Q: What does r2SCAN+U+rVV10 give for K3NaFeCl6 (space group C2/c)?
A: The atomic volume is 25.4 Å3/atom.
In the lab, K3NaFeCl6 (R-3c) shows a volume of 26.28 Å³/atom (diffraction).

Q: What does r2SCAN+rVV10 give for HgBrCl (space group P21/m)?
A: The atomic volume is 29.8 Å3/atom.

Task: estimate the r2SCAN+U result for NaFeGe2O6 pyroxene.
Answer: atomic volume 11.8 Å3/atom

Task: estimate the r2SCAN meta-GGA result for Ti2Co3Al (space group Cmmm).
Answer: atomic volume 12.7 Å3/atom

Task: estimate the r2SCAN meta-GGA result for CaMgGa4 (space group P-6m2).
Answer: atomic volume 19.5 Å3/atom

Q: What does r2SCAN meta-GGA give for RbV2IO8 (space group C2/m)?
A: The atomic volume is 17.4 Å3/atom.

Task: estimate the r2SCAN+rVV10 result for LiMnPa2Se6 (space group R3).
Answer: atomic volume 26.1 Å3/atom

Q: What does r2SCAN+rVV10 give for La6ZnSb15 (space group Imm2)?
A: The atomic volume is 29.9 Å3/atom.

Q: What does r2SCAN+rVV10 give for NaBiMgSe3 (space group P21/m)?
A: The atomic volume is 24.2 Å3/atom.

Q: What does r2SCAN+U+rVV10 give for Cu2ICl3 (space group Pm)?
A: The atomic volume is 24.0 Å3/atom.

Q: What does r2SCAN+U give for Rb3MnO4 (space group C2)?
A: The atomic volume is 20.8 Å3/atom.

Q: What does r2SCAN meta-GGA give for La5TaN6 (space group C2/m)?
A: The atomic volume is 16.5 Å3/atom.